First-principles data

Compound & Space group & Case & Theory & Result & measured \\
\hline
Hf1 N4 Zr3 & Pm3̄m, #221 & - & PET-OMAD-S (machine-learned potential) & isotropic shear modulus μ (Hill approximation) 141.3 GPa; E_VRH 356.3 GPa; maximum zone-centre phonon frequency ω_max of the modelled cell 513.4 1/cm; E_mix (ref. ZrN and HfN, both Fm3̄m) -0.651 meV per atom; isotropic Poisson ratio (VRH) 0.261; longitudinal sound velocity vl (polycrystalline) 6.954 km s⁻¹ & - \\
TaSiC2 & P3m1 & - & PET-MAD-S 1.6 (machine-learned potential) & isotropic shear modulus μ (Hill approximation) 95.10 GPa; E_VRH 248.0 GPa; C11 359.0 GPa; C12 92.58 GPa; C13 161.0 GPa; C33 357.5 GPa & - \\
Na1 S2 Y1 & R3̄m, #166 & under 1 GPa pressure & PET-OMAD-S (machine-learned potential) & isotropic shear modulus μ (Hill approximation) 35.90 GPa; E_VRH 88.48 GPa; C11 110.9 GPa; C12 31.94 GPa; C13 30.88 GPa; C33 89.27 GPa & - \\
Mo1 Ta1 W2 & Pmmm, #47 & - & PET-OMAD-S (machine-learned potential) & isotropic shear modulus μ (Hill approximation) 96.23 GPa; E_VRH 256.9 GPa; isotropic Poisson ratio (VRH) 0.335; longitudinal sound velocity vl (polycrystalline) 4.813 km s⁻¹; isotropic aggregate VS 2.399 km s⁻¹; Debye temperature from elastic wave velocities 318.0 K & - \\
ZB InP & - & under 2 GPa pressure & DFT-PBEsol & isotropic shear modulus μ (Hill approximation) 32.11 GPa; E_VRH 84.45 GPa; C11 103.1 GPa; C12 62.48 GPa; C44 43.68 GPa & InP (F-43m) at ambient pressure: shear modulus = 33 GPa, Young's modulus = 89 GPa, C44 = 45.5 GPa; InP (cubic ZnS structure, F-43m) at ambient pressure: C12 = 57.6 GPa; InP (zincblende, F-43m) at ambient pressure: C11 = 101.1 GPa (300 K) \\
monoclinic ZrO₂ & - & under 12 GPa pressure & DFT-PBEsol & isotropic shear modulus μ (Hill approximation) 99.12 GPa; E_VRH 253.3 GPa; isotropic Poisson ratio (VRH) 0.278; longitudinal sound velocity vl (polycrystalline) 7.125 km s⁻¹; isotropic aggregate VS 3.953 km s⁻¹ & ZrO2 (monoclinic, P21/c) at ambient pressure: shear modulus = 96.5 GPa, Young's modulus = 244 GPa (polycrystal, extrapolated to zero porosity), Poisson's ratio = 0.3 (ceramic); ZrO2 (phase not stated) at ambient pressure: longitudinal speed of sound = 7020 m/s, or 7.02 km/s (ceramic, sample density 5.70 g/cm3), transverse speed of sound = 3660 m/s (ceramic, sample density 5.70 g/cm3) \\
AlB2N2P & P3m1 & - & MACE-MPA-0 (machine-learned potential) & isotropic shear modulus μ (Hill approximation) 74.20 GPa; E_VRH 198.8 GPa; C11 275.2 GPa; C12 186.6 GPa; C13 124.4 GPa; C33 457.4 GPa & - \\
inverse perovskite Sc₃InN & - & - & PET-OMAD-S (machine-learned potential) & isotropic shear modulus μ (Hill approximation) 80.62 GPa; E_VRH 193.7 GPa; C11 215.2 GPa; C12 54.42 GPa; C44 80.75 GPa; isotropic Poisson ratio (VRH) 0.201 & - \\
VWSi4 & P4/mmm & - & PET-OMAD-S (machine-learned potential) & isotropic shear modulus μ (Hill approximation) 152.7 GPa; E_VRH 363.0 GPa; C11 329.7 GPa; C12 134.6 GPa; C13 93.15 GPa; C33 454.6 GPa & - \\
CuAu-ordered Ga2SbAs & P-4m2 & - & PET-OMAD-S (machine-learned potential) & isotropic shear modulus μ (Hill approximation) 32.72 GPa; E_VRH 81.54 GPa; maximum zone-centre phonon frequency ω_max of the modelled cell 236.8 1/cm; E_mix (ref. GaSb and GaAs, both F4̄3m) 23.11 meV per atom; isotropic Poisson ratio (VRH) 0.246; longitudinal sound velocity vl (polycrystalline) 4.216 km s⁻¹ & - \\
wurtzite ZnSe & - & - & DFT-PBEsol & isotropic shear modulus μ (Hill approximation) 28.10 GPa; E_VRH 73.76 GPa; C11 105.7 GPa; C12 50.56 GPa; C13 38.21 GPa & ZnSe (F-43m): shear modulus = 29.1 GPa, Young's modulus = 71 GPa (Kodak Irtran 4) \\
Ag1 Br4 Cu3 & Pm3̄m, #221 & - & PET-OMAD-S (machine-learned potential) & isotropic shear modulus μ (Hill approximation) 9.37 GPa; E_VRH 26.84 GPa; maximum zone-centre phonon frequency ω_max of the modelled cell 181.1 1/cm; isotropic Poisson ratio (VRH) 0.432; longitudinal sound velocity vl (polycrystalline) 3.466 km s⁻¹; isotropic aggregate VS 1.197 km s⁻¹ & - \\